formula & space group & case & theory & remark & result & experimental value \\
\hline
HfZrPtCo & F$\bar{4}$3m, #216 & - & r2SCAN & - & C12 140.5 GPa; C44 57.91 GPa; maximum spin magnetic moment on a single atom 1.659 Bohr magnetons; polycrystalline Poisson's ratio ν (Hill average) 0.370; polycrystalline longitudinal sound velocity 4.254 km/s; S-wave velocity of the polycrystalline material 1.934 km/s & - \\
UBi & Pm-3m & - & r2SCAN & - & C12 57.96 GPa; C44 25.83 GPa; maximum spin magnetic moment on a single atom 2.823 Bohr magnetons; polycrystalline Poisson's ratio ν (Hill average) 0.357; polycrystalline longitudinal sound velocity 2.752 km/s; S-wave velocity of the polycrystalline material 1.296 km/s & UBi (Fm-3m): ordered moment 3 μB (for U, neutron diffraction) \\
L12 Fe$_3$Al & - & - & PBEsol & - & C12 173.6 GPa; C44 139.7 GPa; maximum spin magnetic moment on a single atom 2.271 Bohr magnetons; polycrystalline Poisson's ratio ν (Hill average) 0.361 & Fe3Al (Fm-3m): ordered moment 1.46 μB (for Fe, Fe II site, average) \\
ScIrCoGe & F$\bar{4}$3m, #216 & - & PBEsol & - & C12 161.5 GPa; C44 78.23 GPa; maximum spin magnetic moment on a single atom 0.936 Bohr magnetons; polycrystalline Poisson's ratio ν (Hill average) 0.354; polycrystalline longitudinal sound velocity 4.998 km/s; S-wave velocity of the polycrystalline material 2.377 km/s & - \\
L12 CoPt$_3$ & - & - & AM05 & - & C12 216.4 GPa; C44 135.8 GPa; maximum spin magnetic moment on a single atom 1.857 Bohr magnetons; polycrystalline Poisson's ratio ν (Hill average) 0.321; polycrystalline longitudinal sound velocity 4.643 km/s; S-wave velocity of the polycrystalline material 2.382 km/s & C44 102 GPa (L12 ordered (Cu3Au type), single crystal, 300 K, inelastic neutron scattering), ordered moment 1.64 μB (Cu3Au type, for Co, atomically ordered) \\
MnFe3In4 & P4/mmm & - & PBEsol & - & C12 70.64 GPa; C13 92.49 GPa; C33 103.9 GPa; C44 65.91 GPa; polycrystalline Poisson's ratio ν (Hill average) 0.338; polycrystalline longitudinal sound velocity 4.147 km/s & - \\
MnFePd$_2$ & I4/mmm, #139 & - & r2SCAN & not the ground state & C12 111.1 GPa; C13 141.2 GPa; C33 202.6 GPa; C44 76.35 GPa; maximum spin magnetic moment on a single atom 4.192 Bohr magnetons; polycrystalline Poisson's ratio ν (Hill average) 0.340 & - \\
CrSeS & P3m1 & - & rev-vdW-DF2 & - & C12 38.55 GPa; C13 26.82 GPa; C33 50.96 GPa; C44 20.62 GPa; maximum spin magnetic moment on a single atom 2.364 Bohr magnetons; polycrystalline Poisson's ratio ν (Hill average) 0.262 & - \\
NpTe & Pm-3m & - & PBEsol+D3(BJ) & - & C12 63.93 GPa; C44 67.29 GPa; maximum spin magnetic moment on a single atom 3.973 Bohr magnetons; polycrystalline Poisson's ratio ν (Hill average) 0.250; polycrystalline longitudinal sound velocity 3.548 km/s; S-wave velocity of the polycrystalline material 2.050 km/s & - \\
MgTaCo$_2$ & Fm$\bar{3}$m, #225 & lattice fixed to that of MgZrCo$_2$ & PBEsol & - & C12 93.99 GPa; C44 80.45 GPa; maximum spin magnetic moment on a single atom 0.611 Bohr magnetons; polycrystalline Poisson's ratio ν (Hill average) 0.272; polycrystalline longitudinal sound velocity 4.990 km/s; S-wave velocity of the polycrystalline material 2.794 km/s & - \\
Y$_2$CoPt & P4/mmm, #123 & lattice fixed to that of Y$_2$CoNi & PBEsol & - & C12 88.92 GPa; C13 106.4 GPa; C33 192.4 GPa; C44 46.90 GPa; maximum spin magnetic moment on a single atom 0.555 Bohr magnetons; polycrystalline Poisson's ratio ν (Hill average) 0.340 & - \\
TiFe$_2$In & P4/mmm, #123 & - & PBEsol & - & C12 114.0 GPa; C13 126.5 GPa; C33 281.6 GPa; C44 97.70 GPa; maximum spin magnetic moment on a single atom 0.507 Bohr magnetons; polycrystalline Poisson's ratio ν (Hill average) 0.281 & - \\
HfMnCoRh & F$\bar{4}$3m, #216 & - & r2SCAN & - & C12 143.6 GPa; C44 94.91 GPa; maximum spin magnetic moment on a single atom 3.848 Bohr magnetons; polycrystalline Poisson's ratio ν (Hill average) 0.323; polycrystalline longitudinal sound velocity 4.888 km/s; S-wave velocity of the polycrystalline material 2.497 km/s & - \\
Co & Fm-3m & - & vdW-DF-cx & - & C12 188.1 GPa; C44 160.1 GPa; maximum spin magnetic moment on a single atom 1.606 Bohr magnetons; polycrystalline Poisson's ratio ν (Hill average) 0.292; polycrystalline longitudinal sound velocity 6.375 km/s; S-wave velocity of the polycrystalline material 3.456 km/s & C12 160 GPa (298 K), C44 92 GPa (298 K), Poisson's ratio 0.337 (β (fcc), 298 K); Co (P63/mmc): transverse speed of sound 3000 m/s; Co (cubic close-packed (fcc), nanocrystalline, Fm-3m): ordered moment 1.8 μB (film, 21.6 nm, for Co, 300 K, SQUID magnetometry); Co (hcp, P63/mmc): longitudinal speed of sound 5730 m/s, or 5.73 km/s (293 K) \\
MoMnFeZn & F$\bar{4}$3m, #216 & - & r2SCAN & doubtful & C12 134.0 GPa; C44 118.2 GPa; maximum spin magnetic moment on a single atom 3.365 Bohr magnetons; polycrystalline Poisson's ratio ν (Hill average) 0.329; polycrystalline longitudinal sound velocity 5.186 km/s; S-wave velocity of the polycrystalline material 2.619 km/s & - \\
ReNiSn & F$\bar{4}$3m, #216 & - & PBEsol & - & C12 137.9 GPa; C44 49.84 GPa; maximum spin magnetic moment on a single atom 1.645 Bohr magnetons; polycrystalline Poisson's ratio ν (Hill average) 0.364; polycrystalline longitudinal sound velocity 4.500 km/s; S-wave velocity of the polycrystalline material 2.078 km/s & - \\